Calculations on Cd2SeS [P-4m2] with r2SCAN meta-GGA yield a computed band gap Eg of 1.22 eV.
With G0W0 with spin-orbit coupling, we obtain for LiMgAlSe3 [Cc] a computed band gap Eg of 4.67 eV.
Calculations on Ga17AlO42As6 [P1, triclinic] with r2SCANh yield a computed band gap Eg of 4.53 eV.
Calculations on Ga7Ag16YB8S32 [I-4, tetragonal] with r2SCANh yield a computed band gap Eg of 2.72 eV.
With HSE06 hybrid DFT, we obtain for Bi2O3 [P-421c] a computed band gap Eg of 2.86 eV. In the lab, it shows a band gap of 2.58 eV (β, tetragonal).
With r2SCANh, we obtain for half-Heusler NiMgSb a computed band gap Eg of 0.00 eV.
With r2SCAN+rVV10, we obtain for zinc-blende MgSe [F-43m, cubic] a computed band gap Eg of 3.31 eV. In experiments on it, the band gap is 4.05 eV (zinc blende, 300 K).
Calculations on BaLu2O4 (barium lutetium oxide) [Pnma, orthorhombic] with HSE06 hybrid DFT yield a computed band gap Eg of 4.71 eV.
With HSE06 hybrid DFT, we obtain for DySbTe3 [R3m, rhombohedral] (remark: 4f levels left out) a computed band gap Eg of 1.10 eV.
With HSE06 hybrid DFT, we obtain for AgAuC4N4 [P2/c, monoclinic] a computed band gap Eg of 4.07 eV.
Calculations on Mg2SeS [P-4m2] with HSE06 hybrid DFT yield a computed band gap Eg of 3.86 eV.
Calculations on GeSb4Se8 [F-43m, cubic] with r2SCAN+rVV10 yield a computed band gap Eg of 0.57 eV.
Calculations on Sc2Tc3Si4 (scandium technetium silicide) [P2_1/c, monoclinic] with r2SCAN meta-GGA yield a computed band gap Eg of 0.00 eV.
With an optimally tuned hybrid with spin-orbit coupling, we obtain for Cu2MgIn2S5 (copper magnesium indium sulfide) [Cm, monoclinic] a computed band gap Eg of 1.46 eV.
With HSE06 hybrid DFT, we obtain for sarcopside-type Fe3P2O8 a computed band gap Eg of 3.95 eV.
Calculations on Ba7Bi3O2 (barium bismuth oxide) [I4/mmm, tetragonal] with r2SCAN meta-GGA yield a computed band gap Eg of 0.00 eV.
Calculations on Sc3BO6 [Pnma, orthorhombic] with HSE06 hybrid DFT yield a computed band gap Eg of 6.11 eV.
With HSE06 hybrid DFT, we obtain for SnCaTeO6 [P312, trigonal] a computed band gap Eg of 4.58 eV.
Calculations on monoclinic GeAs (start: r²SCAN) with GW (G0W0@r2SCAN) yield a computed band gap Eg of 1.15 eV. Experimentally, GeAs (C2/m) has a band gap of 0.8 eV (monoclinic layered, single crystal, 77 K, scanning tunnelling spectroscopy).
With HSE06 hybrid DFT, we obtain for wolframite-type GaTaO4 [P2/c] a computed band gap Eg of 5.20 eV. As measured, it has a band gap of 4.61 eV (powder, diffuse reflectance).
With r2SCAN meta-GGA, we obtain for CaGaO4B [Ccc2, orthorhombic] a computed band gap Eg of 4.65 eV.
Calculations on ramsdellite TiO2 with HSE06 hybrid DFT yield a computed band gap Eg of 4.17 eV. In the lab, TiO2 (phase not stated) shows a band gap of 3.2 eV.
With HSE06 hybrid DFT, we obtain for ZnBe3Te4 (zinc beryllium telluride) [P-43m, cubic] a computed band gap Eg of 2.70 eV.
With r2SCAN meta-GGA, we obtain for HfZr2N4 (hafnium zirconium nitride) [Pnma, orthorhombic] a computed band gap Eg of 1.39 eV.
With G0W0 with spin-orbit coupling, we obtain for MgAg2GeO4 [I-4, tetragonal] a computed band gap Eg of 2.26 eV.
With HSE06 with spin-orbit coupling, we obtain for Ga2SiS [P-4m2, tetragonal] a computed band gap Eg of 1.03 eV.
Calculations on Pb6GeO8 [F-43m, cubic] with HSE06 hybrid DFT yield a computed band gap Eg of 3.10 eV.
Calculations on RuCuGe24Si32P6 [P1] with r2SCANh yield a computed band gap Eg of 0.00 eV.
With HSE06 hybrid DFT, we obtain for InSiS3 [R-3] a computed band gap Eg of 2.49 eV.
Calculations on cubic perovskite CdCsF3 with HSE06 hybrid DFT yield a computed band gap Eg of 5.42 eV.
Calculations on La3ScAl8 intermetallic [R3m, rhombohedral] with r2SCAN meta-GGA yield a computed band gap Eg of 0.00 eV.
With r2SCAN+rVV10, we obtain for ZnRu15C64O64 [C2/m] a computed band gap Eg of 2.24 eV.